Calculated properties

Compound & Space group & Functional & Result & experiment \\
\hline
orthorhombic LiFeGeO4 & C2221 & r²SCAN+U & magnetic moment per atom 0.00 μB/atom & - \\
monoclinic Y2CoTi2N5 & C2/m & r²SCAN & highest magnetic moment on any atom 1.81 μB; volume magnetization μ0M 0.01 T; absolute DOS spin polarization at EF 7 %; energy of the lowest non-ferromagnetic order relative to the ferromagnetic state -8 meV per magnetic atom & - \\
triclinic Al2MoSe4 & P-1 & r²SCAN+rVV10 & formation energy per atom -0.80 eV atom⁻¹ & - \\
orthorhombic In2V2Te5 & Cmcm & r²SCAN+rVV10 & average volume per atom 27.2 Å³ per atom & - \\
triclinic Cu4OI2 & P-1 & r²SCAN+rVV10 & magnetic moment per atom 0.00 μB/atom & - \\
monoclinic AlMoO3(PO4) & P21/c & r²SCAN+rVV10 & formation energy per atom -2.48 eV atom⁻¹ & - \\
orthorhombic In9B & Pmmn & r²SCAN & magnetic moment per atom 0.00 μB/atom & - \\
hexagonal In2S3 & P61 & r²SCAN+rVV10 & average volume per atom 25.7 Å³ per atom & In2S3 (R-3c): volume = 21.83 Å³/atom (diffraction) \\